We ran PBEsol+U on BaO6PbZr2 (P4mm) and found that its calculated smallest direct gap is 3.438 eV.

Experiment gives WS2 (P63/mmc) a smallest direct gap of 1.97 eV (roughly, as the A exciton's energy, at an unstated temperature, by spectroscopic ellipsometry, on exfoliated multilayer flakes). We ran DFT (LDA) on WS2 (P63/mmc) and found that its calculated smallest direct gap is 1.813 eV.

We ran HSE06@PBE on O6PbSn2Zr (P4/mmm) and found that its calculated smallest direct gap is 2.476 eV.

When Ag2AlInTe4 (I-4) is calculated with DFT-r2SCAN, the calculated smallest direct gap is 1.057 eV.

When HfS8Si2Zr (I-4m2) is calculated with PBE0, the calculated smallest direct gap is 3.524 eV.

When AlAsInP (P3m1) (under biaxial strain of -0.8% in the (0001) plane) is calculated with revPBE+D3(BJ), the calculated smallest direct gap is 0.838 eV.

We ran HSE06@PBE on SnWO5 (Pm) (+3.6% uniaxial strain along [001], other dimensions held) and found that its calculated smallest direct gap is 2.791 eV.

In the lab, unstrained BLiO2 (P21/c) shows an optical gap of 7.56 eV (vacuum-UV transmission cutoff). When monoclinic BLiO2 (under biaxial strain of -1.5% in the (001) plane) is calculated with DFT-PBEsol, the calculated smallest direct gap is 5.347 eV.

We ran DFT-HSE06 on CsFeTe2 (C2/c) and found that its calculated smallest direct gap is 1.710 eV and its largest spin moment on one atom is 3.574 μB.

Experimentally, unstrained SiO2 (P42/mnm) has an optical gap of 8.75 eV (single crystal, 290 K, optical absorption threshold). We ran PBE0@PBE on beta-tridymite SiO2 (P63/mmc) (+1.2% biaxial strain in the (0001) plane) and found that its calculated smallest direct gap is 7.867 eV.

We ran r2SCAN+D3(BJ) on a sheet of Bi2Se3 and found that its calculated smallest direct gap is 1.574 eV.

In experiments on SeSr (Fm-3m), the smallest direct gap is 4.47 eV (NaCl structure, 2 K, at X). We ran GW (G0W0 from LDA) on NaCl-type SeSr and found that its calculated smallest direct gap is 3.974 eV.

We ran HSE06@PBE on HfO6Pb2Zr (P4/mmm) (at 3 GPa) and found that its calculated smallest direct gap is 3.510 eV.

When Hf2S10SnZr2 (P-3m1) is calculated with PBE0@PBE, the calculated smallest direct gap is 3.277 eV.

We ran DFT-PBEsol on CdMgO4Zn2 (P3m1) (under biaxial strain of -1.5% in the (0001) plane) and found that its calculated smallest direct gap is 0.349 eV.

We ran DFT-PBEsol on Na8O12SnTi3 (C2) (at 8 GPa) and found that its calculated smallest direct gap is 3.172 eV.

We ran HSE06@PBE on RbAuC2N2 (R-3) and found that its calculated smallest direct gap is 4.250 eV.

When Al2InN6Sc3 (C2) (uniaxial strain ε = -3% along [001]) is calculated with DFT-r2SCAN, the calculated smallest direct gap is 2.108 eV.

In the lab, O2Sn (P42/mnm) shows a band gap of 3.5 eV (n-type electrode). When anatase-type O2Sn (I41/amd) (using the ZrO2 cell parameters) is calculated with TASK, the calculated smallest direct gap is 3.404 eV.

We ran HSE06@PBE on antifluorite Na2Se (Fm-3m) (+1% biaxial strain in the (110) plane) and found that its calculated smallest direct gap is 2.886 eV.

When K4AgAuBi2 (C2/m) (+1% biaxial strain in the (100) plane, other dimensions held) is calculated with HSE06@PBE, the calculated smallest direct gap is 1.593 eV.

As measured, O3W (P21/c) has a smallest direct gap of 3.5 eV (direct optical gap, photoelectrochemical). We ran DFT-HSE06 on alpha-O3W (P4/nmm) and found that its calculated smallest direct gap is 1.660 eV.

In the lab, O2Zr (tetragonal, P42/nmc) shows a smallest direct gap of 5.87 eV (film, nanostructure, 5 nm layers in Al2O3 nanolaminate, Al2O3 absorption subtracted, optical transmission and reflection). We ran DFT-PBEsol on O2Zr (P42/nmc) ((001) biaxial strain, ε_∥ = -1.5%, ε_⊥ = 0) and found that its calculated smallest direct gap is 4.181 eV.

When a 2D form of MoS4W (uniaxially strained in-plane by +3%, normal to a shortest lattice vector) is calculated with HSE06@PBE, the calculated smallest direct gap is 2.223 eV.